Simulation summary

Crystal  Space group  expt.  Functional  Cell volume per atom [Å³ per atom]
rhombohedral bismuth ferrite  R3c  volume = 12.48 Å³/atom (diffraction)  MACE-MPA-0 (machine-learned potential)  13.1
strontium vanadium niobium oxide Sr2VNbO6  P4/mmm  -  PET-OMat-S (machine-learned potential)  13.1